Computed values

(100) TiSiO4 surface in No. 65, 12.6 Å slab; PBEsol+U; ionization potential 7.71 eV
(11-20) Ge5Si surface in No. 156, H-terminated 8.1 Å slab; BLYP; ionization potential 4.36 eV
Sb2S3, sheet; PBE0@PBE; ionization potential 6.23 eV
(001) CaSrGe surface in No. 62, 9.2 Å slab; PBEsol+D3(BJ); ionization potential 1.65 eV
Sb2STe2 in No. 160, 2D sheet, 1L; PBE+D3(BJ) (remark: doubtful); ionization potential 4.81 eV
ZrSSe in C2/m, sheet, 2 layers; LAK; ionization potential 6.25 eV
(11-20) GaInSbAs surface in No. 160, 10.8 Å slab; r2SCAN meta-GGA; ionization potential 4.90 eV
(110) SnSiO4 surface in No. 141, 9.3 Å slab; GGA-PBE; ionization potential 7.88 eV
PbSe, 2D sheet; DFT-LDA (remark: doubtful); ionization potential 6.62 eV
(100) K5Cl3Br2 surface in No. 12, 19.9 Å slab; GGA-PBE; ionization potential 6.29 eV
MoWTe4 in No. 51, 2D sheet, 1L; rSCAN; ionization potential 4.96 eV
GeSi3 in P3m1, (11-20) surface, 9.6 Å film, hydrogen-capped; PBE0@PBE; ionization potential 5.34 eV
alpha-GeSe, 2D sheet, 3L; rev-vdW-DF2; ionization potential 4.78 eV [expt.: GeSe (orthorhombic (GeS-type, Pnma)): ionisation energy = 5.47 eV (photoemission)]
WS2, 2D sheet; MS2; ionization potential 5.84 eV
InGaAlAs3, (010) film, about 10 Å thick ({100} on the underlying tetragonal axes), with P for the outermost As; r2SCAN meta-GGA; ionization potential 5.36 eV
AlN, slab cut parallel to the (001) plane, ~8 Å thick, outermost Al replaced by Ga; r2SCAN meta-GGA; ionization potential 4.25 eV
(001) anatase-type ZrO2 surface, 8.1 Å slab; GGA-PBEsol; ionization potential 6.00 eV
(001) Al2SiO5 surface in No. 63, 13.6 Å slab; GGA-PBEsol; ionization potential 7.89 eV
SnGeSSe3, 2D sheet; LAK (remark: doubtful); ionization potential 6.11 eV
(001) rock salt CdS surface in No. 225, 16.2 Å slab; SCAN; ionization potential 5.25 eV [expt.: CdS (P63mc): ionisation energy = 7.26 eV (photoemission)]
Sr2SbPSe6, 2D sheet; GGA-PBE (remark: doubtful); ionization potential 6.19 eV
GeSiO4 in C2221, (110) surface, 15.2 Å film; DFT-LDA; ionization potential 8.57 eV
GaAlO3 in R-3, (0001) surface, 8.9 Å film; DFT-LDA; ionization potential 6.89 eV
TiPdSi in F-43m, (110) surface, 10.3 Å film; GGA-PBE; ionization potential 4.14 eV